Computed values

r²SCAN gives VRh6GaH2 (Fm-3m) an atomic volume of 11 A^3/atom.
Measurements on ScF3 (Pm-3m) find a volume of 16.15 Å³/atom (300 K, diffraction). r²SCAN gives cubic ScF$_{3}$ (scandium fluoride) (Fd$\bar{3}$m) (NM calculation) an atomic volume of 20 A^3/atom.
GGA-PBE predicts that rhombohedral KSmTe$_{2}$ (R$\bar{3}$m) has an atomic volume of 37 A^3/atom.
GGA-PBE gives HfTa2B4 (Immm) an atomic volume of 11 A^3/atom.
Experimentally, KSnAs (P63mc) has a volume of 31.13 Å³/atom (diffraction). r²SCAN gives hexagonal KSnAs (P6$_{3}$mc) an atomic volume of 32 A^3/atom.
r²SCAN gives tetragonal RuO(PO$_{4}$) (P4/n) an atomic volume of 11 A^3/atom.
r²SCAN predicts that tetragonal Na$_{4}$SiS$_{4}$ (sodium orthothiosilicate) (P$\bar{4}$2$_{1}$c) has an atomic volume of 22 A^3/atom.
r2SCAN+rVV10 gives rhombohedral NaPbF$_{3}$ (R3c) an atomic volume of 15 A^3/atom.
r²SCAN gives ScThS3 (Cmcm) an atomic volume of 21 A^3/atom.
HSEsol predicts that tetragonal TlCuSe (P4/nmm) has an atomic volume of 22 A^3/atom.
r²SCAN predicts that rhombohedral V$_{2}$AlB$_{6}$ (R$\bar{3}$m) has an atomic volume of 8 A^3/atom.
r²SCAN predicts that NaMn3AsTe2 (P21/m) has an atomic volume of 28 A^3/atom.
r²SCAN gives hexagonal Fe$_{4}$SiP (P$\bar{6}$) an atomic volume of 11 A^3/atom.
r²SCAN gives tetragonal PrAgS$_{2}$ (P$\bar{4}$2$_{1}$m) an atomic volume of 24 A^3/atom.
As measured, BaH8O5 (Pnma) has a volume of 9.28 Å³/atom (diffraction). r²SCAN gives Ba(OH)2·3H2O (Pm) an atomic volume of 8 A^3/atom.
As measured, YSF (P63/mmc) has a volume of 19.75 Å³/atom (diffraction). r2SCAN+D3 gives hexagonal YSF (yttrium fluorosulfide) (P6$_{3}$/mmc) an atomic volume of 20 A^3/atom.